First-principles data

We ran PET-OMat-S (machine-learned potential) on WN in P6_3mc (uniaxial [0001] strain of +2%, laterally clamped) and found that its strain energy is 8.851 meV per atom and its stress along the uniaxial loading direction (positive for tension) is 13.39 GPa.

When ZrTiCN in P4/mmm (+3% [100] uniaxial strain) is calculated with LDA (remark: without LO-TO splitting), the ω_max(Γ) is 610 cm^-1.

We ran GGA-PBE on ZnS in P3m1 and found that its orientationally averaged effective hole mass (harmonic average) is 0.382 m_e. Measurements on ZnS (wurtzite, P63mc) find a hole mass of 0.6 m_e.

When Al2NP in R3m ((0001) in-plane biaxial strain of +0.75%) is calculated with optB86b-vdW, the mean atomic volume is 15.3 Å³/atom.

When EuCo9Si2 in I41/amd is calculated with PBE+U, the lattice parameter a is 9.722 Å and the cell length c is 6.322 Å.

We ran r2SCAN+D3(BJ) on Zn2GeSiN4 in Pc (+2.25% biaxial strain in the (001) plane, other dimensions held) and found that its calculated Eg (direct) is 2.933 eV.

We ran GGA-PBE on SnZrPb2O6 in R3m (-0.75% [0001] uniaxial strain) and found that its strain energy is 0.489 meV per atom and its stress along the uniaxial loading direction (positive for tension) is -1.156 GPa.

We ran PBE+D3(BJ) on As2Se3 in C2/m (+1% [001] uniaxial strain) and found that its lattice parameter a is 13.21 Å, its b-axis lattice constant is 3.740 Å, its cell length c is 9.369 Å, its mass per unit volume is 5.583 g/cm3, its ⟨dNN⟩ is 2.537 Å and its d_min(As–first shell) is 2.464 Å. Experiment gives As2Se3 (C2/m) a = 13.37, b = 3.73, c = 9.31 Å (powder, diffraction, on the paper's own axes). Experiment gives unstrained As2Se3 (amorphous) a density of 4.63 g/cm³.

When ZrHfS2Se2 in P3m1 ((0001) in-plane biaxial strain of -1.2%) is calculated with LDA+SOC, the strain energy is 3.026 meV per atom and the mean in-plane normal stress in the tension-positive convention is -1.820 GPa.

We ran r²SCAN on β′-ZnAu and found that its bulk modulus K is 136 GPa. In experiments on it, the bulk modulus is 131.5 GPa (single crystal, from measured elastic constants).

When Sn2HfBa3O9 in P4/mmm is calculated with GGA-PBEsol, the mean atomic volume is 14.1 Å³/atom.

We ran GGA-PBEsol on B2 ScRu in Pm-3m and found that its θD from elastic constants is 366.0 K.

We ran GGA-PBEsol on Cd2Hg2S3Se in P3m1 (+2% biaxial strain in the (10-10) plane) and found that its mean atomic volume is 26.5 Å³/atom.

We ran GGA-PBEsol on antifluorite Mg2Ge in Fm-3m and found that its Voigt–Reuss–Hill shear modulus is 42.99 GPa, its Hill-averaged Young's modulus is 101.5 GPa, its c11 is 112.1 GPa, its c12 is 23.25 GPa, its c44 is 42.06 GPa and its polycrystalline Poisson's ratio ν (Hill average) is 0.180. When it is measured, the shear modulus is 46.8 GPa (Voigt average from measured stiffnesses), the C11 is 117.9 GPa (sound velocities), the C12 is 23 GPa (sound velocities) and the C44 is 46.5 GPa (sound velocities).

When AuBiZr2O6 in P4/mmm is calculated with MACE-MPA-0 (machine-learned potential) (remark: without LO-TO splitting), the ω_max(Γ) is 686 cm^-1.

When NbAlO4 in P-4m2 is calculated with GW (G0W0@PBE), the calculated Eg (direct) is 3.549 eV.

We ran PBE+D3(BJ) on WSSe in R3m and found that its mean atomic volume is 18.5 Å³/atom.

We ran LDA on VMo3S7Se in Cm (4 GPa) (remark: doubtful) and found that its DOS within ~0.4 eV of EF is 0.248 states/eV per atom.

When NbHfSe4 in P-4m2 is calculated with GGA-PBE, the mean atomic volume is 22.9 Å³/atom.

We ran GGA-PBE on Ti3B2Si in P6_3/mmc ((0001) in-plane biaxial strain of +1.6%) and found that its mean atomic volume is 13.4 Å³/atom.

We ran GGA-PBEsol on TiO2 in P3_121 (in the GeO2 lattice) and found that its ⟨dNN⟩ is 1.802 Å and its average nearest-neighbor distance at the 4-coordinate Ti site is 1.805 Å.

We ran GGA-PBE on TaOTe in Cmmm and found that its DOS within ~0.2 eV of EF is 0.618 states/eV per atom.

When Ge4HfSnO8 in P2/m is calculated with MACE-MPA-0 (machine-learned potential) (remark: doubtful: it relaxed to a cell whose proportions differ from the given one's by over 8%), the Voigt–Reuss–Hill shear modulus is 21.29 GPa, the Hill-averaged Young's modulus is 56.84 GPa, the polycrystalline Poisson's ratio ν (Hill average) is 0.335, the longitudinal wave speed cL in a polycrystal is 3.968 km s⁻¹, the transverse acoustic velocity vT in polycrystalline form is 1.978 km s⁻¹ and the θD from elastic constants is 264.4 K.

When In4Se3S in P-3m1 (P-3m1 site ordering, fraction of unlike pairs = 17%) is calculated with PBE+D3(BJ), the calculated VBM–CBM gap is 0.44 eV.

We ran MACE-MPA-0 (machine-learned potential) on TlCd3 in R-3m and found that its Voigt–Reuss–Hill shear modulus is 3.20 GPa, its Hill-averaged Young's modulus is 9.25 GPa, its c11 is 28.37 GPa, its c12 is 24.65 GPa, its c13 is 27.09 GPa and its c33 is 37.85 GPa.

When CdTl2GeTe4 in I-42m (+2% [001] uniaxial strain) is calculated with GGA-PBEsol, the avg. transverse strain εT is -0.609 %.

When Ga8P7As in Cm is calculated with r²SCAN, the average nearest-neighbor distance at the 4-coordinate Ga site is 2.371 Å.

We ran MACE-MPA-0 (machine-learned potential) on Al4PSbAs2 in I-4 and found that its mean atomic volume is 23.9 Å³/atom.

We ran PET-MAD-S 1.6 (machine-learned potential) on MgK2F2Cl2 in I4/mmm and found that its formation enthalpy is -2.70 eV per atom.

When ReSSe in P-1 ((001) in-plane biaxial strain of -2%) is calculated with LDA, the me* is 1.18 m_e.

We ran PBE+U on Mn3LiKO6 in C2 (8 GPa) and found that its me* is 2.07 m_e.

We ran LDA on Sn2VSe6 in P-3m1 and found that its DOS within ~0.2 eV of EF is 0.391 states/eV per atom, its spin polarisation of the electronic states near the Fermi level is 69.46 % and its maximum local spin moment is 1.513 μ_B.